First-principles data

RbKI2Br4 (P2/m)
functional: HSE06
computed min. direct gap: 2.72 eV
computed electronic band gap Eg with SOC included: 2.51 eV

SbOF (P21/c)
functional: PBE+D3
computed min. direct gap: 3.45 eV

W2TbLiO8 (C2)
functional: HSE06
remark: 4f levels left out
computed min. direct gap: 5.42 eV

CdCaNa2As2 (Pmc21)
functional: HSE06
computed min. direct gap: 0.87 eV

RbIBr2 (Pnma)
functional: HSE06
computed min. direct gap: 3.05 eV
computed electronic band gap Eg with SOC included: 2.88 eV

HfP2S6 (Fdd2)
functional: HSE06
computed min. direct gap: 3.36 eV

Ga2MgBr8 (P-3)
functional: HSE06
computed min. direct gap: 3.90 eV

VCdLiO4 (I-4)
functional: r²SCAN
computed min. direct gap: 3.64 eV

2H-InAs
functional: HSE06
computed min. direct gap: 0.41 eV
D_calc: 5.53 g/cm3
ΔE vs. competing phases: 7 meV per atom
experimental value: InAs (wurtzite, P63mc): band gap = 0.44 eV (nanostructure, 300 K, polarized photocurrent spectroscopy); InAs (zincblende, F-43m): density = 5.67 g/cm³ (300 K)

elpasolite Cs2LiYCl6 (Fm-3m)
functional: HSE06
computed min. direct gap: 6.33 eV
experimental value: band gap = 7.5 eV (estimate from optical spectroscopy)

Cs3Sn2I2Br5 (I4/mmm)
functional: HSE06
computed min. direct gap: 1.31 eV

ReLuSrH6 (F-43m)
functional: HSE06
computed min. direct gap: 3.05 eV
computed electronic band gap Eg with SOC included: 2.89 eV

SrH2 (Fm-3m)
functional: HSE06
computed min. direct gap: 4.05 eV
computed electronic band gap Eg with SOC included: 1.79 eV

KGeBr2F (P21/m)
functional: HSE06
computed min. direct gap: 4.45 eV

LuLiO2 (I41/amd)
functional: HSE06
computed min. direct gap: 5.75 eV
D_calc: 7.40 g/cm3
ΔE vs. competing phases: 14 meV per atom

ZnGe2Se3 (R3m)
functional: HSE06
computed min. direct gap: 1.62 eV